Calculated properties

When Cu₂LiP₂ [I4/mmm] is calculated with DFT-PBEsol, the electronic DOS in a window of about ±0.2 eV centered on the Fermi energy is 0.189 states/eV per atom, the polarization-averaged intraband plasma energy is 4.869 eV, the ab-plane unscreened plasma frequency is 4.807 eV, the intraband plasma frequency ω_p (E ∥ c) is 4.992 eV, the direction-averaged ρλ is 17.10 10⁻¹⁶ Ω m² and the ρλ perpendicular to the c-axis is 17.47 10⁻¹⁶ Ω m².
We ran PET-MAD-S 1.6 (machine-learned potential) on B₃PSb₂ [I4̄m2] and found that its mean atomic volume is 15.7 Å^3/atom.
We ran DFT-PBE on Mo₅NbW [Fmm2] (+1.6% uniaxial strain along [001]) and found that its electronic DOS in a window of about ±0.2 eV centered on the Fermi energy is 0.526 states/eV per atom.
When Ni4SiGe3 [Pm] (-0.8% biaxial strain in the (100) plane) is calculated with DFT-r2SCAN, the lattice parameter a is 5.324 angstrom, the unit cell dimension b is 3.369 angstrom, the length of lattice vector c is 5.717 angstrom, the ρ is 7.785 g/cc, the average nearest-neighbor distance is 2.307 angstrom and the shortest bond length from Si to its first coordination sphere is 2.257 angstrom.
In the lab, HgSe (F-43m) shows a volume of 27.98 Å³/atom (diffraction). We ran Stillinger-Weber (force field) on zinc blende HgSe and found that its mean atomic volume is 28.1 Å^3/atom.
We ran PBE+rVV10L on AsSbSiZn [R3m] and found that its electronic DOS in a window of about ±0.2 eV centered on the Fermi energy is 0.345 states/eV per atom and its Fermi-surface average of v_F is 4.355 10⁵ m/s.
When V4MnSb2 [I4/mcm] is calculated with DFT-PBE, the maximum spin magnetic moment on a single atom is 0.000 μB.
Experimentally, FLi (Fm-3m) has a formation enthalpy of -616.9 kJ/mol (298 K, NIST-JANAF thermochemical tables). When wurtzite FLi is calculated with DFT-PBEsol, the ΔH_f is -2.93 eV per atom.
In experiments on BrK (Fm-3m), the band gap is 7.5 eV. We ran DFT-PBE on rock salt BrK and found that its calculated E_gap is 4.31 eV.
When unstrained O2Si (P42/mnm) is measured, the optical gap is 8.75 eV (single crystal, 290 K, optical absorption threshold). When O₂Si [P6₂22] (+3% biaxial strain in the (0001) plane) is calculated with HSE06@PBE, the calculated smallest direct gap is 7.585 eV.
Experimentally, unstrained NTi (Fm-3m) has a volume of 9.49 Å³/atom (diffraction). We ran DFT-PBEsol on rock salt NTi [Fm3̄m] (-1% uniaxial strain along [110]) and found that its mean atomic volume is 9.2 Å^3/atom.
We ran DFT-PBE on C₆HfSi₅ [R3] and found that its ρ is 4.794 g/cc, its average nearest-neighbor distance is 1.910 angstrom, its lattice parameter a is 5.558 angstrom, its length of lattice vector c is 15.18 angstrom and its average Hf-site bond length (4 nearest neighbors) is 2.156 angstrom.
We ran DFT-PBE on AlIrRuTi [P4mm] (remark: doubtful) and found that its elastic stiffness constant C44 is 112.8 GPa, its Poisson's ratio (Hill) is 0.282, its v_L (polycrystal) is 5.857 km/s, its polycrystalline shear wave velocity is 3.225 km/s and its θ_D from the mean sound velocity is 441.8 K.
When Cd₃MnO₄ [Pm3̄m] is calculated with DFT-PBE (remark: not the ground state; without LO-TO splitting), the highest phonon wavenumber at q = 0 (without LO–TO splitting) is 388 cm-1.
We ran DFT (LDA) on S [Pbam] (+2% uniaxial strain along [001]) and found that its electronic DOS in a window of about ±0.2 eV centered on the Fermi energy is 0.484 states/eV per atom, its Fermi-surface average of v_F is 7.870 10⁵ m/s and its uniaxial stress (tension positive) is 4.090 GPa.
Experimentally, GaP0.5As0.5 (alloy, F-43m) has a smallest direct gap of 2.04 eV (polycrystal, 1e+17 carriers per cm³, 300 K, electroreflectance). When CuAu-ordered AsGa₂P (-4.5% biaxial strain in the (001) plane, other dimensions held) is calculated with PBE0@PBE, the calculated smallest direct gap is 2.725 eV.
Experimentally, Fe2Ta (P63/mmc) has a formation enthalpy of -13.8 kcal/mol (298 K). When C14 Laves phase Fe₂Ta is calculated with DFT-PBE, the ΔH_f is -0.20 eV per atom.
When InN₄Sc₂Y [I4̄m2] (+1.5% biaxial strain in the (001) plane, other dimensions held) is calculated with DFT-PBEsol (remark: doubtful), the direction-averaged optical dielectric constant is 10.60 and the direction-averaged n(0) is 3.256.
When Ag₂AlLi [Fm3̄m] is calculated with DFT-PBEsol, the bulk modulus is 86 GPa.
When BBe₂F₂KO₃ [R32] (started as C2) is calculated with SevenNet-0 (machine-learned potential), the ΔE (vs. R3̄c phase) is 0.02 meV atom⁻¹.
Measurements on unstrained CaCl2 (Pnnm) find a band gap of 10.5 eV (single crystal, XPS and quantum yield). When CaCl2 [Fm-3m] (+2.25% shear strain between [110] and [001]) is calculated with GW (G0W0@PBE), the calculated E_gap is 7.59 eV.
When Ga₃In₅N₈ [P4̄] is calculated with RPBE+D3, the calculated smallest direct gap is 0.153 eV.
Experimentally, Au (Fm-3m) has a shear modulus of 28 GPa (fcc, polycrystal), a Young's modulus of 81 GPa (hard), a C11 of 190 GPa and a C12 of 157 GPa (fcc). We ran DFT (LDA) on fcc Au and found that its electronic DOS in a window of about ±0.2 eV centered on the Fermi energy is 0.272 states/eV per atom, its Fermi-surface average of v_F is 13.85 10⁵ m/s, its polycrystalline shear modulus in the Voigt-Reuss-Hill approximation is 41.81 GPa, its Hill Young's modulus E_H is 117.7 GPa, its elastic stiffness constant C11 is 241.3 GPa and its elastic stiffness constant C12 is 199.0 GPa.
We ran HSE06@PBE on Au2PbS3 [Cc] (+1% uniaxial strain along [010], other dimensions held) and found that its calculated smallest direct gap is 0.805 eV.
When InSe₄V [Pmn2₁] (+0.8% biaxial strain in the (001) plane) is calculated with DFT (LDA) (remark: doubtful: the average over energy may be far from the value at the Fermi level itself, and can even change the other way), the electronic DOS in a window of about ±0.4 eV centered on the Fermi energy is 0.583 states/eV per atom.
When PbTi2SnO6 [P4/mmm] (at 4.5 GPa) is calculated with DFT-r2SCAN, the calculated smallest direct gap is 1.464 eV.
When Ni4GeSi3 [Pm] (-2.4% biaxial strain in the (001) plane) is calculated with DFT-PBEsol, the mean atomic volume is 11.9 Å^3/atom.
We ran DFT-PBEsol on Sb₄Sn₃ [I4̄3d] (at 20 GPa) and found that its mean atomic volume is 22.1 Å^3/atom.
When Ba [P6/mmm] is calculated with PBEsol+D3(BJ), the electronic DOS in a window of about ±0.4 eV centered on the Fermi energy is 1.540 states/eV per atom and the energy relative to bcc is 161.1 meV atom⁻¹.
When unstrained MgO5Ti2 (Cmcm) is measured, the volume is 11.37 Å³/atom (diffraction). When pseudobrookite-type MgO₅Ti₂ (+3% biaxial strain in the (001) plane) is calculated with PET-MAD-S 1.6 (machine-learned potential), the mean atomic volume is 11.8 Å^3/atom.
When CsCl-type RuSi [Pm3̄m] (-3% uniaxial strain along [001]) is calculated with WC (remark: doubtful), the electronic DOS in a window of about ±0.2 eV centered on the Fermi energy is 0.122 states/eV per atom.
We ran DFT-PBE on TiAl3N4 [Pm-3m] and found that its electronic DOS in a window of about ±0.2 eV centered on the Fermi energy is 0.178 states/eV per atom.